Na3N (P63/mmc); MS2; calculated band gap 0.00 eV
MgLa2O4 (I4/mmm); DFT-PBE; calculated band gap 2.54 eV
Ag1 F4 Li1 (No. 14), +4.5% axial strain in the [100] direction; DFT-PBEsol; calculated band gap 1.64 eV
Br1 Cl5 Rb1 Tl5 (No. 47); B3LYP; calculated band gap 3.87 eV
InGaS3 (R-3); DFT-PBE; calculated band gap 0.25 eV; vs measured: InGaS3 (P61): band gap 2.73 eV (imaging spectroscopic ellipsometry)
Pd8In3Bi (P-6m2); vdW-DF-C09; calculated band gap 0.00 eV
Ge3 S4 Sn1 (No. 6); rev-vdW-DF2; calculated band gap 0.95 eV; vs measured: Ge0.75Sn0.25S (Pnma): band gap 1.4 eV (nanostructure, diffuse reflectance)
Ag2 As1 Au1 O4 (No. 121); DFT-PBE; calculated band gap 0.00 eV
H2 Se1 Si1 (No. 123), fixed SiTeH$_2$ cell; WC; calculated band gap 0.00 eV
Li1 Ni1 O1 S1 (No. 160), under an applied pressure of 8 GPa; RPBE; calculated band gap 0.00 eV
HfSiO4 (I41md), at 15 GPa; BLYP; calculated band gap 3.39 eV; vs measured: HfSiO4 (amorphous) at ambient pressure: band gap 6.0 eV
C (Fd-3m), at 9 GPa; HSE06@PBE; calculated band gap 5.30 eV; vs measured: C (diamond, Fd-3m) at ambient pressure: band gap 5.5 eV (bulk)
ZrWO5 (C2), C2 order; PBE0; calculated band gap 3.59 eV
Ir1 Pd1 (No. 164); DFT-PBEsol; calculated band gap 0.00 eV
Br1 P1 Si1 (No. 46); GW (G0W0@PBE); calculated band gap 1.99 eV
Al3 As1 P2 (No. 25), +1.2% shear deformation between [001] and [100]; HSE06@PBE; calculated band gap 1.98 eV
wurtzite tin carbide (No. 186); DFT-PBE; calculated band gap 0.80 eV
GaSe (P63/mmc), on the lattice of GaTe; DFT-HSE06; calculated band gap 0.64 eV; vs measured: unstrained GaSe (phase not stated): band gap 2.05 eV (298 K)
Zn3S2Se (R3); DFT-PBEsol; calculated band gap 1.73 eV
Fe1 Ru1 Se4 (No. 10); DFT-HSE06; calculated band gap 1.42 eV
Hf1 S8 Zr3 (No. 12); DFT-r2SCAN; calculated band gap 0.23 eV
Ca1 F4 Ge1 (No. 129); PBE+D3(BJ); calculated band gap 4.24 eV
LiAlSn2O6 (R3), +2.4% biaxial strain in the (0001) plane; HSE06@PBE; calculated band gap 3.84 eV
potassium metaantimonate (No. 62); PBE+D3 (remark: doubtful: the gap is so narrow that the bands may be crossed or inverted); calculated band gap 0.12 eV